Simulation summary

According to GGA-PBEsol, YSc$_{2}$In$_{3}$N$_{6}$ (space group No. 8) has a theoretical electronic band gap of 1.37 eV.

At the rev-vdW-DF2 level, Mo3HfS8 (space group P-6m2) shows a density of states within about 0.4 eV of the Fermi energy of 0.115 states/eV per atom.

At the GFN1-xTB (tight binding) level, Ge$_{5}$Si$_{11}$ (space group No. 6) (ε$_{biax}$ = -1% in the (010) plane) shows an elastic strain energy of 2.297 meV atom⁻¹ and a mean in-plane stress (negative in compression) of -1.619 GPa.

At the r2SCAN+D3(BJ)-ATM level, CaTiO$_{3}$ (space group No. 99) shows a static dielectric constant ε$_{0}$ of 52.8. As measured, CaTiO3 (Pnma) has a static permittivity of 190 (single crystal, 295 K, dielectric measurement).